Calculated properties

At the PBEsol level, orthorhombic RuB$_2$ (+0.5% (100) biaxial strain) shows a calculated band-gap energy of 0.0 eV. Experimentally, unstrained RuB2 (orthorhombic layered, puckered boron honeycomb, Pmmn) has a band gap of 0 eV (metallic, no gap).

At the DD-r²SCANH level, Na4Cl3Br in Pm-3m shows a calculated band-gap energy of 8.4 eV.

According to r²SCANh, GaAl6P4As3 in R3m (+2% biaxial strain in the (11-20) plane, other dimensions held) has a calculated band-gap energy of 2.1 eV.

According to revTPSS, Sc2Zr2Cd in I4/mmm has a calculated band-gap energy of 0.0 eV.

At the TASK level, In2AlN3 in P-3m1 (+2.4% biaxial strain in the (0001) plane) shows a calculated band-gap energy of 1.8 eV.

According to PBEsol, Mg4Rh3Cu in R-3m has a calculated band-gap energy of 0.0 eV.

At the LDA+U level, Hg$_4$SSe$_3$ in P3m1, #156 (cell parameters taken from Cd$_4$SSe$_3$) shows a calculated band-gap energy of 0.0 eV.

According to HSE06, wurtzite AlP in P6$_3$mc, #186 has a calculated band-gap energy of 2.7 eV. In the lab, AlP (sphalerite, F-43m) shows a band gap of 2.5 eV (298 K).

At the PBEsol level, V$_2$In$_2$N in R$\bar{3}$m, #166 shows a calculated band-gap energy of 0.0 eV.

According to mBEEF, YZrB$_4$ in Immm, #71 has a calculated band-gap energy of 0.0 eV.

At the rSCAN level, Rb$_2$ScAgCl$_6$ in Fm$\bar{3}$m, #225 shows a calculated band-gap energy of 3.6 eV.

According to WC, c-BN (+4.5% shear deformation between [110] and [001]) has a calculated band-gap energy of 4.2 eV. When unstrained BN (cubic (c-BN), F-43m) is measured, the band gap is 6.35 eV.